B3LYP predicts that defect chalcopyrite HgGa₂Se₄ has an average volume per atom of 28.0 Å³ per atom.
Measurements on CuH (P63mc) find a formation enthalpy of 21 kJ/mol (298 K, standard heat of formation). DFT-r2SCAN predicts that wurtzite CuH has a formation energy of 0.11 eV atom⁻¹.
revPBE predicts that Mn₂ZnAs₂ (space group P-3m1, #164) has a formation energy of -0.10 eV atom⁻¹.
Experimentally, ZnO (P63mc) has a shear modulus of 44 GPa (wurtzite, ceramic), a Young's modulus of 123.5 GPa (polycrystal, 298 K), a Poisson's ratio of 0.345 (isotropic average of measured elastic constants), a C11 of 209.7 GPa (zincite, single crystal, 298 K), a C12 of 121 GPa (wurtzite) and a C13 of 106.1 GPa (wurtzite, 298 K). DFT-HSE06 predicts that wurtzite ZnO (space group P6₃mc, #186) has a G (polycrystalline average) of 46.9 GPa, an aggregate Young's modulus of 127 GPa, a Poisson coefficient ν in the isotropic approximation of 0.354, a second-order elastic constant C11 of 213 GPa, a second-order elastic constant C12 of 121 GPa and a second-order elastic constant C13 of 104 GPa.
In the lab, YTaO4 (C2/c) shows an optical gap of 5.0 eV (single crystal, absorption edge from Tauc plots of polarized transmittance). QSGW with the vertex predicts that M'-YTaO4 (space group P2/c) (on the r2SCAN structure) has a calculated direct band gap of 7.49 eV.
MS2 predicts that TlBiTe₂ (space group R-3m, #166) has an average volume per atom of 34.0 Å³ per atom.
When Cd2GeO4 (Pnma) is measured, the volume is 13.54 Å³/atom (diffraction). optB88-vdW predicts that olivine-type Cd2GeO4 (space group Pnma) has an average volume per atom of 14.0 Å³ per atom.
Measurements on ZnF2 (P42/mnm) find a refractive index of 1.497 (rutile, single crystal). RPBE predicts that tetragonal ZnF₂ (remark: of the electrons alone, at long wavelengths) has a refractive index n of 1.59 and a Δn of 0.0372.
DFT-PBEsol predicts that zircon-type LuVO₄ has a formation energy of -3.04 eV atom⁻¹.
DFT-PBE gives HfAu₃ (space group Pmmn, #59) an average volume per atom of 18.4 Å³ per atom.
When Mg2GeSe4 (Pnma) is measured, the band gap is 2.02 eV (orthorhombic, single crystal). PBE0 predicts that Mg2GeSe4 (space group Pnma) has a calculated direct band gap of 3.30 eV.
In experiments on CaAlSiN3 (orthorhombic, Cmc21), the band gap is 4.91 eV. HSEsol predicts that CaAlSiN₃ (space group Cc, #9) has a calculated band gap Eg of 4.67 eV.
Experimentally, FePt3 (Pm-3m) has a = 3.866 Å (X-ray powder diffraction). PBE+D3 gives isoferroplatinum (FePt₃) a cell parameter a of 3.865 Å.
In the lab, BeBr2 (Ibam) shows a = 5.569, b = 10.405, c = 5.543 Å (diffraction, on the paper's own axes). rev-vdW-DF2 gives BeBr2 (space group Ibam) a cell parameter a of 5.494 Å, a cell parameter along the b axis of 10.382 Å and a unit cell dimension c of 5.541 Å.
Experiment gives TaC (Fm-3m) a volume of 11.04 Å³/atom (diffraction). LAK predicts that rock salt TaC (space group Fm-3m, #225) has an average volume per atom of 11.3 Å³ per atom.
Experimentally, NdPO4 (P21/c) has b = 6.956 Å (powder X-ray diffraction, on the paper's own axes). BLYP gives monazite NdPO₄ a cell parameter a of 6.536 Å, a cell parameter along the b axis of 7.115 Å, a unit cell dimension c of 8.283 Å and a β of 125.71 deg.
Experiment gives Cr (Im-3m) an ordered moment of 0.6 μB (for Cr, bulk). AM05 gives bcc Cr a spin magnetic moment μS on the chromium atom of 0.00 Bohr magnetons.
Measurements on Ta2NiS5 (Cmcm) find an optical gap of 0.27 eV (for direct transitions, at an unstated temperature, by infrared spectroscopy, on a single crystal). HSE06 with spin-orbit coupling predicts that Ta₂NiS₅ (space group Cmcm, #63) (on the r2SCAN+rVV10 structure) has a calculated band gap Eg of 0.44 eV.
Experiment gives Ho (P63/mmc) a bulk modulus of 39.7 GPa (298 K). vdW-DF2 predicts that hcp Ho has a compression modulus of 43 GPa.
HSE06+D3 predicts that CoPS3 (space group C2/m) (remark: D3 may have made this false) has a calculated band gap Eg of 2.76 eV.
In the lab, OsSb2 (Pnnm) shows a = 5.938, b = 6.696, c = 3.204 Å (298 K, diffraction, on the paper's own axes). DFT-PBEsol gives marcasite-type OsSb₂ a cell parameter a of 5.954 Å, a cell parameter along the b axis of 6.688 Å and a unit cell dimension c of 3.205 Å.
When Na2Ga2GeS6 (Fdd2) is measured, the band gap is 3.1 eV (orthorhombic). DD-r2SCANH with spin-orbit coupling gives Na₂Ga₂GeS₆ (space group Fdd2, #43) (on the r2SCAN structure) a calculated band gap Eg of 4.75 eV.
In the lab, Re3B (Cmcm) shows a volume of 12.21 Å³/atom (diffraction). BEEF-vdW gives Re₃B (space group Cmcm, #63) an average volume per atom of 12.5 Å³ per atom.
Experiment gives OsB2 (Pmmn) a bulk modulus of 365 GPa. r2SCAN, Reuss's bound at 300 K predicts that orthorhombic OsB2 (space group Pmmn) has a compression modulus of 309 GPa.
When UB4 (P4/mbm) is measured, the formation enthalpy is -245.6 kJ/mol (298 K). DFT-HSE06 predicts that UB4 (space group P4/mbm) has a formation energy of -0.66 eV atom⁻¹.
r2SCANh predicts that YbPO₄ (space group I4₁/amd, #141) (remark: in its own antiferromagnetic order) has a net magnetic moment μ of 0.00 μB per atom.
Experiment gives Sb2S3 (Pnma) a band gap of 1.7 eV (orthorhombic stibnite, single crystal, optical absorption). G0W0@r2SCAN predicts that stibnite Sb₂S₃ (space group Pnma, #62) (on the r2SCAN+rVV10 structure) has a calculated band gap Eg of 1.92 eV.
In experiments on Ag2In2GeSe6 (Cc), a = 12.692, b = 7.492, c = 12.644 Å (on the paper's own axes). vdW-DF3-opt2 gives Ag₂In₂GeSe₆ (space group Cc, #9) a cell parameter a of 12.774 Å, a cell parameter along the b axis of 7.543 Å, a unit cell dimension c of 12.717 Å and a β of 110.01 deg.
Experiment gives InSb2S4Cl (C2/m) a band gap of 1.8 eV (UV-vis diffuse reflectance). G0W0@HSE06 predicts that InSb2S4Cl (space group C2/m) (on the r2SCAN+rVV10 structure) has a calculated direct band gap of 2.57 eV.
Measurements on GaF3 (R-3c) find a formation enthalpy of -278 kcal/mol (single crystal, 298 K). DFT-PBEsol predicts that GaF₃ (space group R-3c, #167) has a formation energy of -2.62 eV atom⁻¹.
As measured, Mg (P63/mmc) has a volume of 23.24 Å³/atom (diffraction). HSEsol gives hcp Mg (space group P63/mmc) an average volume per atom of 22.5 Å³ per atom.
Experimentally, MgO (Fm-3m) has a = 4.216 Å. optB86b-vdW predicts that MgO (space group Fm-3m, #225) has a cell parameter a of 4.228 Å.